First-principles data

At the SevenNet-0 (machine-learned potential) level, IrTa<sub>7</sub> (space group I4/mmm) shows a bulk modulus of 215 GPa.

According to SCAN, SeTe2 (space group P1) has a calculated band gap of 0.69 eV.

At the DFT-HSE06 level, Ca<sub>2</sub>DyS<sub>3</sub> (space group P-3m1) shows a volume of 23.5 Å³ per atom.

At the optB86b-vdW level, chromium monoselenide (CrSe) (space group P6<sub>3</sub>/mmc) (remark: not the ground state) shows a volume of 17.8 Å³ per atom. Experimentally, it has a volume of 17.69 Å³/atom (diffraction).

According to rigid-ion Morse (force field), MgO<sub>3</sub>Zn<sub>2</sub> (space group P3m1) (+3% (0001) biaxial strain, out-of-plane dimension fixed) has an energy relative to the unstrained cell of 19.92 meV/atom and a mean in-plane stress, positive in tension of 8.396 GPa.

According to DFT-PBEsol, Pb<sub>4</sub>Se<sub>3</sub>SnTe<sub>2</sub> (space group R3m) (remark: without LO-TO splitting) has a highest zone-center phonon of 144 cm⁻¹.

At the DFT-PBEsol level, orthorhombic CMoN2Ta2 (space group Ama2, No. 40) shows an elastic Debye temperature of 557.9 K.

According to DFT (LDA), V2CuGa (space group P4/mmm) has a volume of 12.4 Å³ per atom.

According to PET-OMat-S (machine-learned potential), As<sub>2</sub>HfPdSr (space group I-4m2) (remark: without LO-TO splitting) has a highest zone-center phonon of 206 cm⁻¹.

According to DFT-PBEsol, As<sub>4</sub>Hg<sub>2</sub>PbSn (space group I-42m) has a formation energy of 0.08 eV per atom.

At the DFT-r2SCAN level, C<sub>2</sub>CsCu (space group P4<sub>2</sub>/mmc) (+1.5% strain along the [110] axis, no transverse cell relaxation) shows a mean distance to the nearest neighbour of 1.948 Å, a shortest distance from Cs to its first shell of neighbours of 3.445 Å and a longest distance from Cs to its first shell of neighbours of 3.456 Å.

At the DFT-r2SCAN level, AuCuMgSc (space group F-43m) (same cell size and shape as MgScIrCu) shows a mean distance to the nearest neighbour of 2.740 Å and a mean distance from the Au site to its 8 nearest neighbours of 2.740 Å.

According to DFT-PBEsol, La<sub>2</sub>O<sub>6</sub>PbSn (space group R-3) has a lattice constant a of 6.153 Å, a lattice constant c of 14.53 Å, a density of 7.316 g/cm³ and a mean distance to the nearest neighbour of 2.180 Å.

According to DFT-PBEsol, RbMg3ZnPAs2 (space group Pmm2) has a formation energy of -0.55 eV per atom.

According to DFT-r2SCAN, Ag<sub>5</sub>Pt (space group Cmmm) has a lattice constant a of 4.101 Å, a lattice constant b of 12.12 Å, a lattice constant c of 4.064 Å, a density of 12.07 g/cm³ and a mean distance to the nearest neighbour of 2.852 Å.

According to PET-OMAD-S (machine-learned potential), LaPd2Au (space group P4/mmm) has a bulk modulus of 108 GPa.

According to MACE-MPA-0 (machine-learned potential), Mg<sub>3</sub>N<sub>3</sub>Ta (space group Cmcm) ((100) biaxial strain, ε = -2%) (remark: without LO-TO splitting) has a highest zone-center phonon of 789 cm⁻¹.

At the DFT-r2SCAN level, BiInTe2 (space group R-3m) shows a shear modulus (Hill average) of 22.79 GPa, a Young's modulus (Hill average) of 55.53 GPa, an elastic constant C11 of 68.17 GPa, an elastic constant C12 of 15.61 GPa, an elastic constant C13 of 22.57 GPa and an elastic constant C33 of 42.27 GPa.

At the DFT-PBEsol level, Al<sub>4</sub>CuPtSc<sub>2</sub> (space group Amm2) shows a density of states within about 0.2 eV of the Fermi level of 0.301 states/eV per atom, a shear modulus (Hill average) of 68.97 GPa, a Young's modulus (Hill average) of 172.4 GPa, a Poisson's ratio (Hill average) of 0.250, a longitudinal speed of sound in a polycrystal of 6.012 km/s and a transverse speed of sound in a polycrystal of 3.470 km/s.

According to AM05, Rb<sub>2</sub>SSb<sub>2</sub>Te<sub>3</sub> (space group P1) has a volume of 41.3 Å³ per atom.

At the r²SCAN+D3(BJ) level, B<sub>2</sub>Ba<sub>2</sub>MgS<sub>6</sub> (space group C2/m) (remark: doubtful: it includes the strain energy of another functional's geometry) shows a formation energy of -1.54 eV per atom.

At the PET-OMAD-S (machine-learned potential) level, RhTa<sub>2</sub>Zr<sub>2</sub> (space group I4/mmm) shows a formation energy of -0.32 eV per atom.

At the DFT-HSE06 level, BeCdGeOS<sub>3</sub> (space group P1) ((010) biaxial strain, ε = +1%) shows a calculated smallest direct gap of 3.094 eV.

According to PET-MAD-S 1.6 (machine-learned potential), Al<sub>2</sub>AsSb (space group I-42d) has a lowest optical phonon at the zone centre (negative if imaginary) of 78.09 cm⁻¹, a mean lattice thermal conductivity at 300 K of 31.20 W/(m K), a lattice thermal conductivity across the c axis at 300 K of 31.89 W/(m K), a lattice thermal conductivity along the c axis at 300 K of 29.81 W/(m K) and a mean lattice thermal conductivity at 300 K with a single isotope of each element of 31.72 W/(m K).

According to SevenNet-l3i5 (machine-learned potential), SrMgC2O6 (space group R-3) has a shear modulus (Hill average) of 34.60 GPa, a Young's modulus (Hill average) of 90.76 GPa, an elastic constant C11 of 173.1 GPa, an elastic constant C12 of 65.15 GPa, an elastic constant C13 of 50.95 GPa and an elastic constant C33 of 88.15 GPa.

According to DFT-HSE06, Te<sub>4</sub>Zr (space group P4/mcc) (same cell size and shape as TiTe<sub>4</sub>) has a calculated band gap of 0.00 eV.

At the r²SCAN+D3(BJ) level, Ga<sub>4</sub>SeTe<sub>3</sub> (space group P3m1) (at 1.5 GPa) shows a change in volume of -4.886 %.

At the DFT-PBEsol level, B19 MoRh (shear strain of +4.5% between the [100] and [001] directions) shows a density of states within about 0.2 eV of the Fermi level of 0.744 states/eV per atom, a mean Fermi velocity of 5.006 10⁵ m/s, an energy relative to the unstrained cell of 12.03 meV/atom and a shear stress of 5.995 GPa.

According to DFT-r2SCAN, lead(II) metavanadate (PbV<sub>2</sub>O<sub>6</sub>) (space group P-31m) has a formation energy of -2.24 eV per atom. In the lab, PbV2O6 (Pnma) shows a formation enthalpy of -1842 kJ/mol, or -2.121 eV/atom (room-temperature solution calorimetry).

At the BLYP level, rubidium hexachlorostannate(IV) (Rb<sub>2</sub>SnCl<sub>6</sub>) (space group R-3) shows a volume of 34.3 Å³ per atom. In experiments on Rb2SnCl6 (Fm-3m), the volume is 28.94 Å³/atom (diffraction).

According to DFT-HSE06, Ta4SnC2P (space group P-6m2) has a calculated band gap of 0.00 eV.

At the DFT-PBEsol level, AlGaN<sub>3</sub>Sc (space group Imm2) shows a transverse speed of sound in a polycrystal of 5.143 km/s and an elastic Debye temperature of 796.8 K.